Calculated properties

CrAl (Fd-3m) was studied in SevenNet-0 (machine-learned potential), where its cell volume per atom equals 13.4 Å³/atom.

ThCr2Si2-type BaCu₂S₂ (+0.75% uniaxial deformation along [110]) was studied in PET-MAD-S 1.6 (machine-learned potential), where its cell volume per atom equals 19.1 Å³/atom. When unstrained BaCu2S2 (Pnma) is measured, the volume is 19.67 Å³/atom (diffraction).

NdCuO₃ (No. 221) was studied in PBEsol, where its cell volume per atom equals 10.7 Å³/atom.

C₁₂H₂₄N₂S₂ (No. 2) (P = 4.5 GPa) was studied in r²SCAN+D3(BJ), where its cell volume per atom equals 7.1 Å³/atom.

AlGa₃S₄Br₄ (No. 8) was studied in LDA, where its cell volume per atom equals 23.9 Å³/atom.

hexagonal diamond Si (P63/mmc) was studied in GFN1-xTB (tight binding), where its cell volume per atom equals 22.0 Å³/atom. In the lab, Si (Fd-3m) shows a volume of 20.02 Å³/atom (diffraction).

Mo₂RuCo₃ (No. 166) was studied in PET-OMat-S (machine-learned potential), where its cell volume per atom equals 12.7 Å³/atom.

Within EAM (force field), Pt is found to have a cell volume per atom of 15.1 Å³/atom. Measurements on it find a volume of 15.09 Å³/atom (diffraction).

Within PBEsol, NaCrSe₂ (No. 164) (P = 4.5 GPa) is found to have a cell volume per atom of 18.9 Å³/atom. When NaCrSe2 (R-3m) at ambient pressure is measured, the volume is 20.50 Å³/atom (300 K, diffraction).

Within r2SCAN, Hf2BiN (R3m) is found to have a cell volume per atom of 17.5 Å³/atom.

InAu₂Sb (No. 123) was studied in PET-OMAD-S (machine-learned potential), where its cell volume per atom equals 22.5 Å³/atom.

IrAl8 (I4/mmm) (at 10 GPa) was studied in r2SCAN, where its cell volume per atom equals 14.2 Å³/atom.